DFT results

Compound & Space group & Case & Theory & Remark & Result & expt. \\
\hline
BaYSe₂F & P4/mmm, #123 & - & DFT-r2SCAN & - & hole effective mass m_h* harmonically averaged over directions 0.473 m_0; modulus of rigidity (Hill average) 33.76 GPa; Hill-averaged Young's modulus 85.27 GPa; elastic tensor component C11 125.7 GPa; elastic tensor component C12 31.38 GPa & - \\
SnGeSSe & Pm, #6 & under +0.75% shear between [100] and [001] & HLE16 & - & hole effective mass m_h* harmonically averaged over directions 0.842 m_0 & - \\
CaFeCl₅ & C2/c, #15 & - & DFT-r2SCAN & not the ground state; doubtful & hole effective mass m_h* harmonically averaged over directions 1.567 m_0 & - \\
orthorhombic FeSi₂ & - & (100) biaxial strain, ε_∥ = +3%, ε_⊥ = 0 & TASK & - & hole effective mass m_h* harmonically averaged over directions 0.276 m_0 & unstrained FeSi2 (Cmce): hole mass 0.9 m_e (multi-band fit to Udono's measured conductivity) \\